BeZnTe2 [#115], uniaxial strain ε = +1.5% along [001]; PBEsol; cell volume per atom: 25.0 Å^3/atom
MgCd2Zn3Te6 [#156]; HISS+SOC; cell volume per atom: 31.4 Å^3/atom
IrNi5 [#65]; PBEsol; lowest optical phonon frequency at Γ (imaginary shown as negative): 155.1 1/cm
MoSiN2 [P3m1]; PET-MAD-S 1.6 (machine-learned potential); lowest optical phonon frequency at Γ (imaginary shown as negative): 206.6 1/cm
KTlAu2Te2 [#12]; r2SCAN; a-axis length: 8.133 Å; lattice parameter b: 4.713 Å; c-axis lattice parameter: 9.661 Å; D_calc: 8.006 g/cm^3; average nearest-neighbor distance ⟨d_NN⟩: 3.009 Å; K–neighbour distance averaged over the 12 closest atoms: 3.673 Å
Sr4SiGeO8 [#22], under +0.75% shear between [100] and [001]; PET-OMat-S (machine-learned potential); lowest optical phonon frequency at Γ (imaginary shown as negative): 73.76 1/cm
Ca2AuP [#160]; PBEsol; stiffness matrix element C33: 60.44 GPa; stiffness matrix element C44: 20.30 GPa; Poisson's ratio (Voigt–Reuss–Hill average): 0.304; speed of sound (longitudinal, polycrystalline): 3.699 km/s; polycrystalline shear wave velocity: 1.963 km/s; elastic-constant Debye temperature T_D: 220.7 K
Sc2TeSe [#160]; rev-vdW-DF2; mean density of states in a window of roughly ±0.2 eV centred on E_F: 0.292 states/eV per atom; Fermi-surface average of v_F: 2.447 10⁵ m/s
La2MnO4 [I4/mmm]; PBEsol; mean density of states in a window of roughly ±0.4 eV centred on E_F: 0.203 states/eV per atom; maximum site-projected spin moment: 2.478 μB
CdAs2 [I4122], -1.6% uniaxial strain along [110]; GLLB-SC; computed minimum vertical band gap: 1.174 eV
Fe7Ga [#139], biaxially strained by +1.5% in the (110) plane; AM05; mean density of states in a window of roughly ±0.2 eV centred on E_F: 0.724 states/eV per atom; degree of spin polarisation around E_F: -28.39 %; maximum site-projected spin moment: 2.431 μB
Sc4AsP2Te [#65]; HISS; lowest optical phonon frequency at Γ (imaginary shown as negative): 108.6 1/cm
sodium antimony hexafluoride (NaSbF6) [#148]; PBEsol; polycrystalline shear modulus in the Voigt-Reuss-Hill approximation: 7.31 GPa; E_VRH: 15.71 GPa; stiffness matrix element C11: 13.98 GPa; stiffness matrix element C12: -4.04 GPa; stiffness matrix element C13: 6.90 GPa
Pb4CdSTe4 [#166], biaxially strained by +1.6% in the (0001) plane; HSE06; computed minimum vertical band gap: 1.035 eV; energy difference ΔE with respect to the unstrained lattice: 3.394 meV per atom; mean biaxial stress (tension positive): 1.063 GPa
HfIr2Si2 [#139]; HSE06; lowest optical phonon frequency at Γ (imaginary shown as negative): 80.38 1/cm
TaCuGe [#194], in the unit cell of ZrCuGe; PBEsol; mean density of states in a window of roughly ±0.2 eV centred on E_F: 0.453 states/eV per atom; ħω_p (directional average): 3.264 eV; in-plane Drude plasma frequency: 2.753 eV; Drude plasma energy ħω_p along the c axis: 4.097 eV; ρ × λ (directional average): 18.61 10⁻¹⁶ Ω m²; basal-plane ρλ: 23.86 10⁻¹⁶ Ω m²
PdInSb [#69]; MACE-MPA-0 (machine-learned potential); lowest optical phonon frequency at Γ (imaginary shown as negative): 36.41 1/cm
ScZrV2Bi2 [I4mm], on the lattice of ScZrV2Sb2; PET-OMAD-S (machine-learned potential); lowest optical phonon frequency at Γ (imaginary shown as negative): 71.89 1/cm
SnGe2Si2 [Imm2]; AM05+SOC; mean density of states in a window of roughly ±0.2 eV centred on E_F: 0.027 states/eV per atom
CoNi3 [#166], biaxially strained by +1.6% in the (0001) plane; MACE-MPA-0 (machine-learned potential); lowest optical phonon frequency at Γ (imaginary shown as negative): 106.7 1/cm
AuLaO2 [#166]; M05; computed band gap: 4.56 eV
MnCr2Te4 [#2]; PBEsol; incompressibility: 48 GPa
Pb2AlTaO6 [#225]; PBEsol; incompressibility: 188 GPa
MgLaPt2Al2 [P-3m1]; HSE06; lowest optical phonon frequency at Γ (imaginary shown as negative): 68.32 1/cm
Ca2Fe4B4ON [Cmmm]; HSE06 (remark: doubtful); cell volume per atom: 11.2 Å^3/atom
Sc2InGa2N5 [#107]; MS1; cell volume per atom: 11.2 Å^3/atom
BTaO4 [#216]; HSE06; computed minimum vertical band gap: 6.412 eV
bismuth sulphide (Bi2S3) [#167]; r2SCAN; cell volume per atom: 27.8 Å^3/atom; vs measured: Bi2S3 (Pnma): volume = 25.35 Å³/atom (diffraction)
MgMnCo2 [#123], biaxially strained by -0.75% in the (001) plane; r²SCAN+SOC; magnetic moment per atom: 1.02 μB/atom
Au3Ag [#25]; r²SCAN+SOC; cell volume per atom: 17.3 Å^3/atom
GaAl2As3 [C2221], on the lattice of GaAl2P3; evGW0@r²SCAN; computed band gap: 1.71 eV
γ-titanium monoaluminide, uniaxial strain ε = -1% along [001]; r2SCAN; computed band gap: 0.00 eV; vs measured: unstrained TiAl (phase not stated): band gap = 0 eV (metallic, no gap)